DFT results

When orthorhombic AlGaAsP (No. 25) (under biaxial strain of +2.4% in the (010) plane) is calculated with r²SCAN, the harmonic mean of the directional hole effective masses is 0.240 m_e, the total energy per atom referenced to zero strain is 13.45 meV per atom and the mean in-plane stress (negative in compression) is 4.036 GPa.

We ran HSE06@PBE on monoclinic WMoS2Se2 (No. 6) (under biaxial strain of -1.5% in the (001) plane) and found that its calculated electronic band gap is 1.4 eV. When WMoS2Se2 (alloy, P63/mmc) is measured, the optical gap is 1.74 eV (nanostructure, UV-Vis absorbance).

When TaW2MoS8 (Pmm2) (-1% uniaxial strain along [100]) is calculated with r2SCAN+rVV10, the largest W–ligand distance in the first coordination shell is 2.421 Å and the avg. transverse strain εT is 0.184 %.

When trigonal PbHgSeTe (No. 156) is calculated with PET-MAD-S 1.6 (machine-learned potential) (remark: without LO-TO splitting), the ω_max(Γ) is 143 cm⁻¹.

When rhombohedral Al2PSb (No. 160) (under 0.5 GPa pressure) is calculated with HSEsol, the calculated direct gap Eg,dir is 1.052 eV.

When trigonal BaSr2Zr3O9 (No. 164) is calculated with r²SCAN, the lowest zone-centre optic mode frequency (negative when imaginary) is -127.5 cm⁻¹.

We ran GFN1-xTB (tight binding) on 8H-SiC (No. 186) (uniaxial strain ε = -1.5% along [0001]) and found that its harmonic mean of the directional hole effective masses is 0.739 m_e, its total energy per atom referenced to zero strain is 3.390 meV per atom and its uniaxial tensile stress (negative in compression) is -6.445 GPa. In the lab, unstrained SiC (4H, P63mc) shows a hole mass of 1 m_e (300 K).

When monoclinic TaVSe5 (No. 6) (under 4 GPa pressure) is calculated with PBE, the mean density of states in a window of roughly ±0.2 eV centred on EF is 0.594 states/eV per atom, the spin polarization around the Fermi energy is 23.36 % and the maximum local spin moment is 0.567 Bohr magnetons.